- TiTaAl₆ (Cmmm): PET-MAD-S 1.6 (machine-learned potential) shear modulus (Hill average) 98.97 GPa, Young's modulus (Hill average) 229.3 GPa, Poisson's ratio (Hill average) 0.158, longitudinal speed of sound in a polycrystal 6.848 km/s, transverse speed of sound in a polycrystal 4.363 km/s, elastic Debye temperature 571.5 K
- MnCoNi₂B₂ (Fmm2): PET-OMat-S (machine-learned potential) shear modulus (Hill average) 107.5 GPa, Young's modulus (Hill average) 276.4 GPa
- Ru2WVO8 (Cmmm): SevenNet-l3i5 (machine-learned potential) shear modulus (Hill average) 72.90 GPa, Young's modulus (Hill average) 197.4 GPa, Poisson's ratio (Hill average) 0.354, longitudinal speed of sound in a polycrystal 6.766 km/s, transverse speed of sound in a polycrystal 3.219 km/s, elastic Debye temperature 483.1 K
- ordered Sr₀.₅Ca₀.₅Cd₂As₂ (C2/m): PET-OMAD-S (machine-learned potential) shear modulus (Hill average) 28.94 GPa, Young's modulus (Hill average) 73.07 GPa, Poisson's ratio (Hill average) 0.263, longitudinal speed of sound in a polycrystal 3.870 km/s, transverse speed of sound in a polycrystal 2.196 km/s, elastic Debye temperature 251.1 K
- RuCo₂NiSi₈ (R3m): PET-OMat-S (machine-learned potential) shear modulus (Hill average) 46.64 GPa, Young's modulus (Hill average) 126.7 GPa, elastic constant C11 204.9 GPa, elastic constant C12 111.5 GPa, elastic constant C13 122.9 GPa, elastic constant C33 225.5 GPa
- CaPdCdGa₂ (P4/nmm): MACE-MPA-0 (machine-learned potential) shear modulus (Hill average) 16.34 GPa, Young's modulus (Hill average) 44.36 GPa, elastic constant C11 62.06 GPa, elastic constant C12 37.95 GPa, elastic constant C13 50.09 GPa, elastic constant C33 80.68 GPa
- ordered InAs₀.₅Sb₀.₅ (P3m1): PBEsol shear modulus (Hill average) 21.97 GPa, Young's modulus (Hill average) 57.18 GPa, elastic constant C11 80.71 GPa, elastic constant C12 33.98 GPa, elastic constant C13 28.24 GPa, elastic constant C33 89.02 GPa
- IrSi (P2₁3): r2SCAN shear modulus (Hill average) 94.21 GPa, Young's modulus (Hill average) 253.1 GPa, elastic constant C11 389.0 GPa, elastic constant C12 209.6 GPa, elastic constant C44 97.33 GPa
- t-ZrO₂: r2SCAN shear modulus (Hill average) 71.01 GPa, Young's modulus (Hill average) 189.4 GPa, elastic constant C11 375.8 GPa, elastic constant C12 228.5 GPa, elastic constant C13 64.44 GPa; vs expt.: Young's modulus 207 GPa (tetragonal, ceramic); ZrO2 (baddeleyite, P21/c): shear modulus 97 GPa
- Pb2SnNbO6 (P4/mmm): SevenNet-l3i5 (machine-learned potential) shear modulus (Hill average) 57.46 GPa, Young's modulus (Hill average) 151.1 GPa, elastic constant C11 211.6 GPa, elastic constant C12 115.1 GPa, elastic constant C13 77.37 GPa, elastic constant C33 257.6 GPa
- YHg (Pm-3m): PET-OMat-S (machine-learned potential) shear modulus (Hill average) 26.20 GPa, Young's modulus (Hill average) 68.97 GPa, elastic constant C11 87.29 GPa, elastic constant C12 50.32 GPa, elastic constant C44 33.10 GPa, Poisson's ratio (Hill average) 0.317
- Mn₂TiMoO₇ (Cm): MACE-MPA-0 (machine-learned potential) shear modulus (Hill average) 36.04 GPa, Young's modulus (Hill average) 96.98 GPa, Poisson's ratio (Hill average) 0.345, longitudinal speed of sound in a polycrystal 6.300 km/s, transverse speed of sound in a polycrystal 3.062 km/s, elastic Debye temperature 421.4 K
- ordered AlP₀.₃₇₅As₀.₆₂₅ (P2): GFN1-xTB (tight binding) shear modulus (Hill average) 32.33 GPa, Young's modulus (Hill average) 83.81 GPa, Poisson's ratio (Hill average) 0.296, Vickers hardness (empirical estimate) 4.881 GPa, longitudinal speed of sound in a polycrystal 5.817 km/s, transverse speed of sound in a polycrystal 3.129 km/s
- CoCl₂ (I4̄2d): MACE-MPA-0 (machine-learned potential) (remark: not the ground state) shear modulus (Hill average) 4.37 GPa, Young's modulus (Hill average) 10.83 GPa, elastic constant C11 11.73 GPa, elastic constant C12 0.72 GPa, elastic constant C13 6.71 GPa, elastic constant C33 16.27 GPa
- YAgSeTe (R3m): PET-OMat-S+D3(BJ) (machine-learned potential) shear modulus (Hill average) 19.94 GPa, Young's modulus (Hill average) 53.90 GPa, elastic constant C11 101.1 GPa, elastic constant C12 44.41 GPa, elastic constant C13 46.73 GPa, elastic constant C33 72.61 GPa
- Zn5S2SeTe2 (C2221): Stillinger-Weber (force field) shear modulus (Hill average) 30.68 GPa, Young's modulus (Hill average) 81.83 GPa, highest zone-centre vibration of the computed cell 432.6 cm⁻¹, energy relative to the Imm2 order 0.607 meV/atom
- Sc₂GaN₃ (I4/mmm), with the lattice vectors of Sc₂InN₃: PBEsol shear modulus (Hill average) 108.0 GPa, Young's modulus (Hill average) 256.8 GPa, elastic constant C11 328.7 GPa, elastic constant C12 3.21 GPa, elastic constant C13 95.89 GPa
- CaPbNb₂O₆ (P4/mmm): SevenNet-l3i5 (machine-learned potential) shear modulus (Hill average) 59.75 GPa, Young's modulus (Hill average) 159.7 GPa, elastic constant C11 329.7 GPa, elastic constant C12 84.60 GPa, elastic constant C13 79.69 GPa, elastic constant C33 315.1 GPa
- β-HgS: PET-OMat-S+D3(BJ) (machine-learned potential) shear modulus (Hill average) 16.86 GPa, Young's modulus (Hill average) 45.99 GPa, elastic constant C11 68.06 GPa, elastic constant C12 50.22 GPa, elastic constant C44 25.79 GPa, Poisson's ratio (Hill average) 0.363; vs expt.: C11 81.3 GPa (β, 300 K), C12 62.2 GPa (β, 300 K), C44 26.4 GPa (cubic)
- Ce2TiAlO6 (P4/mmm): SevenNet-l3i5 (machine-learned potential) shear modulus (Hill average) 93.03 GPa, Young's modulus (Hill average) 238.9 GPa, elastic constant C11 316.6 GPa, elastic constant C12 123.7 GPa, elastic constant C13 119.2 GPa, elastic constant C33 302.3 GPa
- TaAs (I4₁md): PBEsol shear modulus (Hill average) 95.86 GPa, Young's modulus (Hill average) 246.4 GPa, elastic constant C11 305.0 GPa, elastic constant C12 170.4 GPa, elastic constant C13 133.7 GPa, elastic constant C33 253.9 GPa
- HAlO₂ (Pmmn): PBE+D3(BJ) shear modulus (Hill average) 51.88 GPa, Young's modulus (Hill average) 129.6 GPa, energy relative to the Pnma structure 60.36 meV/atom; vs expt.: HAlO2 (Pmn21): shear modulus 145.2 GPa (single crystal, Brillouin scattering)
- HfPdAl (F4̄3m): PET-OMat-S (machine-learned potential) shear modulus (Hill average) 9.96 GPa, Young's modulus (Hill average) 28.99 GPa, elastic constant C11 137.2 GPa, elastic constant C12 92.92 GPa, elastic constant C44 5.45 GPa, Poisson's ratio (Hill average) 0.455
- Ta₅MoC₆ (P3̄m1): PET-MAD-S 1.6 (machine-learned potential) shear modulus (Hill average) 140.3 GPa, Young's modulus (Hill average) 357.4 GPa, elastic constant C11 440.6 GPa, elastic constant C12 149.4 GPa, elastic constant C13 201.4 GPa, elastic constant C33 382.1 GPa
- SrPbSi₂O₆ (P4/mmm): MACE-MPA-0 (machine-learned potential) shear modulus (Hill average) 110.1 GPa, Young's modulus (Hill average) 272.1 GPa, elastic constant C11 231.7 GPa, elastic constant C12 139.2 GPa, elastic constant C13 142.5 GPa, elastic constant C33 230.5 GPa
- Nb₅MoC₃N₃ (P3m1): SevenNet-l3i5 (machine-learned potential) shear modulus (Hill average) 106.9 GPa, Young's modulus (Hill average) 284.2 GPa, elastic constant C11 431.7 GPa, elastic constant C12 204.8 GPa, elastic constant C13 204.6 GPa, elastic constant C33 403.5 GPa
- simple cubic Sn: LDA shear modulus (Hill average) 15.92 GPa, Young's modulus (Hill average) 43.66 GPa, elastic constant C11 130.1 GPa, elastic constant C12 19.75 GPa, elastic constant C44 4.48 GPa; vs expt.: Sn (I41/amd): shear modulus 18.4 GPa (cast); Sn (body-centred tetragonal, I41/amd): Young's modulus 55 GPa
- ordered LiIn₀.₅Al₀.₅S₂ (I4̄): PET-MAD-S 1.6 (machine-learned potential) shear modulus (Hill average) 21.14 GPa, Young's modulus (Hill average) 54.61 GPa, elastic constant C11 60.04 GPa, elastic constant C12 29.86 GPa, elastic constant C13 37.95 GPa, elastic constant C33 63.95 GPa
- Si-III: LDA shear modulus (Hill average) 63.69 GPa, Young's modulus (Hill average) 155.3 GPa, energy relative to the Cmcm structure 24.45 meV/atom, Poisson's ratio (Hill average) 0.220, Vickers hardness (empirical estimate) 9.618 GPa, longitudinal speed of sound in a polycrystal 8.212 km/s; vs expt.: Si (Fd-3m): shear modulus 66.2 GPa, Young's modulus 169 GPa (along cantilever length), Poisson's ratio 0.279, Vickers hardness 12 GPa; Si (cubic, Fd-3m): longitudinal speed of sound 9 km/s
- In₂GaSb₃ (I4̄m2): PBE (remark: doubtful) shear modulus (Hill average) 20.36 GPa, Young's modulus (Hill average) 52.00 GPa, elastic constant C11 67.93 GPa, elastic constant C12 19.38 GPa, elastic constant C13 28.97 GPa, elastic constant C33 59.43 GPa
- ordered InP₀.₅As₀.₂₅Sb₀.₂₅ (Amm2): PBE shear modulus (Hill average) 25.26 GPa, Young's modulus (Hill average) 64.69 GPa, Poisson's ratio (Hill average) 0.281, Vickers hardness (empirical estimate) 3.814 GPa, longitudinal speed of sound in a polycrystal 4.057 km/s, transverse speed of sound in a polycrystal 2.240 km/s
- ordered GaAs₀.₈Sb₀.₂ (Cm): MACE-MPA-0 (machine-learned potential) shear modulus (Hill average) 29.27 GPa, Young's modulus (Hill average) 74.89 GPa, Poisson's ratio (Hill average) 0.280, Vickers hardness (empirical estimate) 4.419 GPa, longitudinal speed of sound in a polycrystal 4.306 km/s, transverse speed of sound in a polycrystal 2.382 km/s